Simulation summary

Q: What does GGA-PBE give for Nb5Mn5Si6 in P31m (at 6 GPa)?
A: The volume is 13.8 Å³/atom.

Q: What does GGA-PBE give for chromium diboride in P6₃/mmc (lattice parameters set to WB₂ values)?
A: The theoretical band gap is 0.00 eV.
In the lab, unstrained CrB2 (P6/mmm) shows a band gap of 0 eV (a metal, no gap).

Task: estimate the AM05 result for Cd₃S₄Zn in Cm (P1 atomic arrangement with 46% mixed pairs).
Answer: volume 23.7 Å³/atom

Task: estimate the GGA-PBEsol result for wurtzite gallium antimonide in P6₃mc (biaxially strained by -3% in the (101̄0) plane, cell otherwise fixed).
Answer: mean distance to the nearest neighbour 2.589 Å, shortest distance from Sb to its first shell of neighbours 2.589 Å and longest distance from Sb to its first shell of neighbours 2.602 Å

Task: estimate the GW (G₀W₀@LDA) result for cubic lithium bismuthide in Fm3̄m.
Answer: theoretical band gap 0.93 eV
In experiments on it, the band gap is 0.7 eV (thermal gap).

Q: What does LAK give for C₅Si₃Ta₂ in P3m1 ([0001] axis strained uniaxially by +1.5%)?
A: The density of states within about 0.2 eV of the Fermi level is 0.183 states/eV per atom.

Q: What does GGA-PBE give for BiO₆ScSn₂ in Imm2 (under biaxial strain of -1.5% in the (001) plane)?
A: The volume is 15.3 Å³/atom.

Task: estimate the GGA-PBEsol result for aluminium phosphide in P6₃mc (under an applied pressure of 10 GPa).
Answer: theoretical band gap 1.70 eV
In the lab, AlP (F-43m) at ambient pressure shows a band gap of 2.45 eV (300 K, indirect).